DFT results

[PBEsol] orthorhombic Hf3MnZr2 (1 0 0) surface [Cmmm], 4.9 Å film: near-Fermi-level density of states (DOS, window half-width ≈ 0.2 eV) = 1.230 states/eV per atom
[r2SCAN] monoclinic MoW5 (1 0 0) surface [C2/m], 4.7 Å film: avg. NN distance rNN = 2.621 angstrom, film thickness (nucleus to nucleus) = 2.897 angstrom, shortest nearest-neighbor distance = 2.595 angstrom
[EV93] cubic MoPdTi2 (1 1 0) surface [Fm-3m], 8.8 Å film: near-Fermi-level density of states (DOS, window half-width ≈ 0.2 eV) = 0.812 states/eV per atom
[r2SCAN+D3(BJ)-ATM] TiVAl2 [P4/mmm], Hf substituting for Ti, 1 in 9: near-Fermi-level density of states (DOS, window half-width ≈ 0.4 eV) = 0.683 states/eV per atom
[PBEsol] AgRu2Y4, (0001)-oriented slab, about 8 Å thick (on the ordered crystal's own axes): cell length a = 4.833 angstrom, avg. NN distance rNN = 2.943 angstrom, z_max − z_min of the atomic positions = 6.000 angstrom
[HSE06] D019 AlNi3: near-Fermi-level density of states (DOS, window half-width ≈ 0.4 eV) = 0.367 states/eV per atom, spin polarization ratio near the Fermi energy = -26.27 %, maximum site-projected spin moment = 0.543 Bohr magnetons [measured: AlNi3 (cubic Cu3Au type (L1_2), Pm-3m): ordered moment = 0.075 μB (for Ni, magnetisation)]
[SCAN] cubic PdPtTa6 [Pm-3] (remark: doubtful: the average over energy may be far from the value at the Fermi level itself, and can even change the other way): near-Fermi-level density of states (DOS, window half-width ≈ 0.4 eV) = 0.902 states/eV per atom
[mBEEF] cubic Pd3V [Pm-3m], Fe incorporated on the vanadium sublattice, 1 in 8 (remark: doubtful): total spin moment ms of the cell = 15.37 Bohr magnetons
[HSE06] IrScTi, (001)-oriented slab, about 8 Å thick (on the ordered crystal's own axes), with Y for the outermost Sc: near-Fermi-level density of states (DOS, window half-width ≈ 0.2 eV) = 0.515 states/eV per atom, spin polarization ratio near the Fermi energy = 2.67 %, maximum site-projected spin moment = 0.599 Bohr magnetons
[r2SCAN] orthorhombic O7SrV3 [Pmmn], Nb incorporated on the vanadium sublattice (9-fold site), 1 in 12: cell length a = 5.281 angstrom, unit cell dimension b = 10.50 angstrom, c = 5.448 angstrom, d_avg (doped site to nearest atom) = 1.769 angstrom, relative change in mean atomic volume = 1.034 %
[MS0] hexagonal Al3FeSi2Ti3 [P-62m] (remark: doubtful: it includes the strain energy of another functional's geometry): formation energy per atom = -0.45 eV/atom
[HSE06] orthorhombic Ag2SiSnTe4 [Fmm2]: computed largest energy gap near the Fermi level = 0.688 eV, computed energy separation between the highest filled and lowest empty states = 0.688 eV